First-principles data

hexagonal MoAl5 intermetallic (No. 182)
functional: GGA-PBE
V/N: 15 Å³ per atom
experiment: volume 15.43 Å³/atom (diffraction)

orthorhombic Pb3C2Ge (No. 44)
functional: GGA-PBEsol
V/N: 22 Å³ per atom

orthorhombic titanium monosilicide (TiSi) (No. 65), +1.5% biaxial strain in the (001) plane
functional: GGA-PBE
V/N: 15 Å³ per atom

RuNiAl2 (P4/mmm), +1% biaxial strain in the (110) plane
functional: PET-MAD-S 1.6 (machine-learned potential)
V/N: 13 Å³ per atom

tetragonal sodium lanthanum hafnium oxide NaLaHf2O6 (No. 121)
functional: MACE-MPA-0 (machine-learned potential)
V/N: 13 Å³ per atom

InTaCl8 (P2)
functional: PET-OMat-S+D3(BJ) (machine-learned potential)
V/N: 28 Å³ per atom

MnFePtCo (P4mm), -1.5% uniaxial strain along [001]
functional: GGA-PBEsol
V/N: 13 Å³ per atom

tetragonal barium iridium boride BaIr2B2 (No. 139)
functional: PET-MAD-S 1.6 (machine-learned potential)
V/N: 18 Å³ per atom

tetragonal sodium lithium silver selenide NaLiAg2Se2 (No. 99)
functional: GGA-PBEsol
V/N: 20 Å³ per atom

cubic Ga4SbAs3 (No. 215), +3% uniaxial strain along [110]
functional: PET-OMAD-S (machine-learned potential)
V/N: 24 Å³ per atom

cubic niobium iron phosphide NbFeP (No. 216)
functional: GGA-PBEsol
V/N: 14 Å³ per atom

SbSe2 (C2/c)
functional: LDA
remark: doubtful: it relaxed to a cell whose proportions differ from the given one's by over 8%
V/N: 26 Å³ per atom

trigonal gallium aluminum phosphide GaAl5P6 (No. 156)
functional: LDA
V/N: 20 Å³ per atom

β-magnesium arsenide
functional: revPBE
V/N: 22 Å³ per atom
experiment: Mg3As2 (Pn-3m): volume 22.70 Å³/atom (diffraction)

AsPSe3 (C2/m)
functional: PBE+D3(BJ)
V/N: 22 Å³ per atom

orthorhombic AuCuSn2 intermetallic (No. 44), -1% uniaxial strain along [010]
functional: optB88-vdW
V/N: 22 Å³ per atom

trigonal lanthanum scandate (LaScO3) (No. 156)
functional: r²SCAN
V/N: 14 Å³ per atom
experiment: LaScO3 (Pnma): volume 13.31 Å³/atom (diffraction)

tetragonal Pb2Cs2Cl3Br3 (No. 99), at 1 GPa
functional: PET-MAD-S 1.6 (machine-learned potential)
V/N: 38 Å³ per atom

cubic cesium hexafluoroaluminate
functional: GGA-PBEsol
V/N: 20 Å³ per atom
experiment: volume 20.26 Å³/atom (diffraction)

tetragonal strontium calcium titanium oxide Sr2CaTi3O9 (No. 123), at 3 GPa
functional: PET-MAD-S 1.6 (machine-learned potential)
V/N: 12 Å³ per atom

tetragonal magnesium zinc selenide Mg5ZnSe6 (No. 123)
functional: r²SCAN
V/N: 20 Å³ per atom

rhombohedral mercury zinc selenide HgZnSe2 (No. 160)
functional: AM05
V/N: 26 Å³ per atom

rhombohedral titanium ruthenium iron oxide Ti2RuFeO6 (No. 146)
functional: RPBE
V/N: 11 Å³ per atom

hexagonal lead telluride (PbTe) (No. 194)
functional: rSCAN
V/N: 43 Å³ per atom
experiment: PbTe (Fm-3m): volume 33.90 Å³/atom (diffraction)

Nb2InC MAX phase (P63/mmc), +1.5% biaxial strain in the (11-20) plane
functional: CHGNet 0.3.0 (machine-learned potential)
V/N: 16 Å³ per atom

SiSn (P63/mmc)
functional: GGA-PBEsol
V/N: 22 Å³ per atom

tetragonal cesium sodium lanthanum chloride (Cs2NaLaCl6) (No. 123), at 4 GPa
functional: GGA-PBEsol
V/N: 29 Å³ per atom

cubic cesium tin iodide
functional: PBE+SOC
V/N: 50 Å³ per atom
experiment: CsSnI3 (Pnma): volume 43.59 Å³/atom (300 K, diffraction)

rhombohedral vanadium niobium carbide VNb5C6 (No. 155), at 3 GPa
functional: SevenNet-l3i5 (machine-learned potential)
V/N: 11 Å³ per atom

hexagonal SrAuBi intermetallic (No. 194), -1% biaxial strain in the (10-10) plane
functional: GGA-PBE
V/N: 30 Å³ per atom
experiment: unstrained SrAuBi (P63/mmc): volume 28.80 Å³/atom (diffraction)

monoclinic cuprous chromite (CuCrO2) (No. 12), -0.5% biaxial strain in the (001) plane
functional: PET-OMat-S (machine-learned potential)
remark: doubtful
V/N: 11 Å³ per atom
experiment: unstrained CuCrO2 (R-3m): volume 10.91 Å³/atom (diffraction)

W3MoC4 (Amm2)
functional: MACE-MPA-0 (machine-learned potential)
V/N: 10 Å³ per atom